First-principles data

CoCuIn3 (11-20) (#156), 6.6 Å film | vdW-DF3-opt1 (remark: doubtful: it includes the strain energy of another functional's geometry) | surface energy: 1.06 J m-2
SiTe (#166), Ni atom occupying a Si lattice site (Ni_Si), 1 in 14 | r2SCAN+rVV10 | DOS within ~0.4 eV of EF: 0.278 states/eV per atom
MgTe6Zn5 (#156), Au atom occupying a Zn lattice site (Au_Zn) (site 2 of 5), 1 in 15 | DFT-LDA (remark: doubtful) | total magnetization of the cell: 0.000 μB | highest spin moment of any atom: 0.000 μB
Mo2S3Te (#12), two-dimensional (2D) nanosheet, 2 layers | HSE06+D3 | energy of cleavage: 0.36 J m-2
Co2Pt3 (I4/mmm), Mn substituting for Co, 1 in 10 | HISS | DOS within ~0.4 eV of EF: 0.273 states/eV per atom | spin polarisation near the Fermi level: -22.37 % | total magnetization of the cell: 28.91 μB | highest spin moment of any atom: 4.292 μB
Ca3Ni4Si4 (I-43m), neutral Si-on-Ni antisite, 33-atom cell | GGA-PBEsol | DOS within ~0.4 eV of EF: 0.468 states/eV per atom
CuO3Si (#51), Nb atom occupying a Si lattice site (Nb_Si), 12.5% Nb | r2SCAN+rVV10 (remark: not the ground state) | lattice parameter a: 8.272 angstrom | b: 2.885 angstrom | length of lattice vector c: 4.765 angstrom | ⟨d⟩ from the doped site to its 4 NNs: 1.861 angstrom | relative change in mean atomic volume: 1.497 %
Al5CuNi2 (11-20) (#160), 6.9 Å film | GGA-PBEsol | work function φ: 4.31 eV
AuRbSe (#63) | GGA-PBEsol | atomic volume: 31.9 Å^3/atom; vs lab value: volume = 31.76 Å³/atom (diffraction)
Co5Ga6Ni (#65) | HSE | calculated Eg: 0.00 eV
C3Hf2Mo2 (001) (#12), 15.6 Å film | r2SCAN+rVV10 | work function φ: 4.05 eV
O5Ta2 (#12) | RS-DDH | calculated Eg: 5.61 eV; vs lab value: O5Ta2 (phase not stated): band gap = 4.0 eV (n-type)
KCdBi (P4/nmm) | DFT-LDA | single-crystal elastic constant C13: 17.79 GPa | single-crystal elastic constant C33: 44.13 GPa | Poisson's ratio (Voigt–Reuss–Hill average): 0.314 | longitudinal wave velocity of the polycrystalline aggregate: 2.689 km s⁻¹ | transverse sound velocity vt of the polycrystalline aggregate: 1.400 km s⁻¹ | Debye temperature (elastic): 149.4 K
Ca3Se4Sn, film with its surfaces parallel to the (110) planes, about 12 Å thick ({100} on the underlying cubic axes), with Cd for the outermost Ca | GGA-PBEsol | DOS within ~0.2 eV of EF: 0.101 states/eV per atom
La4ScY4 (#139) | MACE-MPA-0 (machine-learned potential) | atomic volume: 34.0 Å^3/atom
MoTa3W2 (100) (#10), 11.2 Å film | MACE-MPA-0 (machine-learned potential) | surface energy: 3.48 J m-2
Ni2O6SrTe (#146), neutral Te-site vacancy (V_Te), 40-atom cell, from the pure elements | GGA-PBEsol (remark: doubtful: a label or description may not fit the structure that was computed) | ΔEf: 2.46 eV
HfN2Ti (#194), neutral N interstitial (N_i), 32-atom cell | r²SCAN | DOS within ~0.4 eV of EF: 0.159 states/eV per atom
CSb2Sc4 (#139), Pb atom occupying a Sb lattice site (Pb_Sb), 1 in 10 | BEEF-vdW | DOS within ~0.4 eV of EF: 0.742 states/eV per atom
chalcopyrite GeN2Zn | GGA-PBEsol | atomic volume: 11.3 Å^3/atom; vs lab value: GeN2Zn (Pna21): volume = 11.40 Å³/atom (diffraction)
TiW7 (#229), neutral W-site vacancy (V_W) (next to 8 W), 32-atom cell, W-rich | r²SCAN | ΔEf: 4.72 eV
Mg3HfMn2N6 (C2/m) | WC (remark: not the ground state) | net magnetization: 0.50 μB per atom
Cl5FTl2V (#107) | GGA-PBEsol | atomic volume: 23.9 Å^3/atom
Ta3Si2 (P4/mbm) | DFT-LDA | DOS within ~0.4 eV of EF: 0.540 states/eV per atom